GGA-PBEsol predicts that tetragonal CuHf (P4/nmm) has a density of 12.31 g/cm³, an energy above competing phases of 19 meV/atom and a states at Fermi level of 0.55 per eV per atom.
HSE predicts that cubic cobalt(II) sulfide (F-43m) has a theoretical band gap of 2.30 eV.
r²SCAN gives monoclinic MoPoO5 (P21/c) an energy above competing phases of 6 meV/atom.
r²SCAN predicts that the (211) surface of Sr2Ta2O7 (Fd-3m) has an ionization energy of 5.20 eV.
r2SCAN+U+rVV10 gives the triclinic CuLu3O6(0 1 2) surface (P-1) a surface energy of 1.47 J/m2.
r2SCAN+rVV10 gives Ac2TeSe (I41/amd) an energy of formation of -1.93 eV/atom.
HSEsol predicts that CuIn17Sb6S36 (Pm) has a volume of 22.7 Å³/atom.
r²SCAN gives K15MgIn15SnO32 (Cm) a density of 5.30 g/cm³, an energy above competing phases of 27 meV/atom and a cohesive energy of 4.07 eV/atom.
RPBE predicts that the (011) surface of Cu6PtO8 (Immm) (remark: relaxed again to a volume 9% larger than its try's) has an adsorption energy of H2O by RPBE of -0.63 eV, an adsorption energy of NH3 by RPBE of -0.89 eV and an adsorption energy of H2O less that of NH3 by RPBE of 0.26 eV.
r2SCAN+rVV10 predicts that Ta8Nb8InSe6S (P4mm) has a bulk modulus of 106 GPa.
r2SCANh gives SrZrN2 (R-3m) a volume of 14.5 Å³/atom.
r²SCAN predicts that rhombohedral aluminum carbide (R-3m) has a shear modulus of 124 GPa and a Young's modulus of 300 GPa.
r2SCAN+rVV10 gives the (110) surface of zinc-blende BP (F-43m) a semilocal electron affinity of 4.33 eV and a semilocal ionisation energy of 5.70 eV.
HSE gives spinel magnesium indium selenide a theoretical least direct gap of 1.84 eV.
GGA-PBEsol predicts that monoclinic Cd2Pd4HfMg3 (C2/m) has a bulk modulus of 97 GPa.
r2SCAN+rVV10 gives the hexagonal W5N6(11-22) surface (P63/mcm) a surface energy of 3.14 J/m2.
derived from HSE06, and from the study of self-trapping (r2SCAN, with the carrier's self-interaction removed) predicts that NaMgSbO4 (Pbcn) has a theoretical band gap less the depth of the self-trapped hole's level of 2.40 eV.
r²SCAN predicts that the (010) surface of BaCuGa (Pnma) has a surface energy of 0.53 J/m2.
r²SCAN predicts that parakeldyshite (ZrNa2Si2O7) has an energy of formation of -3.00 eV/atom. In experiments on it, the formation enthalpy is -865.93 kcal/mol (298 K).
r2SCAN+rVV10 gives orthorhombic Nd2Te5 (Cmcm) a volume of 31.1 Å³/atom. As measured, it has a volume of 30.62 Å³/atom (diffraction).
r²SCAN gives the (10-10) surface of Ta2InC (P63/mmc) a work function of 3.92 eV.
r²SCAN predicts that the (130) surface of Ba2In2O5 (Pbam) has a surface energy of 0.92 J/m2.
the study of a defect (r2SCAN, against HSE06's band edges) predicts that interstitial hydrogen (H_i) in rhombohedral HgCu3TeI3 (R3m) has a defect's formation energy in mid-gap, under the growth that favours it of 1.51 eV.
the study of doping limits (r2SCAN, against HSE06's band edges) gives monoclinic Al4HgMg9Se16 (C2) a p-type doping limit above the valence-band top of 1.10 eV, a n-type doping limit below the conduction-band bottom of 0.99 eV and a lower doping limit of 0.99 eV.
GGA-PBEsol predicts that tetragonal Zr3Sb (P42/n) has a net moment of 0.00 μB/atom.
HSE gives NdZnSbO (P4/nmm) (remark: 4f levels left out) a theoretical least direct gap of 0.83 eV.
HSE predicts that tetragonal zinc aluminum telluride (I-4) has a theoretical band gap of 2.44 eV.
r²SCAN gives triclinic Ti3GaNdPb2SrO12 (P1) a volume of 12.1 Å³/atom.
r²SCAN predicts that rhombohedral Ti6ScN9 (R-3) has a theoretical band gap of 1.03 eV.
r²SCAN gives the monoclinic Mg5O4Te(0 0 1) surface (C2) a surface energy of 0.39 J/m2.
r2SCAN+D4 gives the trigonal TaSc2S6(1 1 2) surface (P-31m) a work function of 6.10 eV.
r²SCAN gives Ca4Ta2O9 (P-3c1) a depth of the self-trapped hole's level of 2.28 eV and a hole self-trapping energy of 0.91 eV.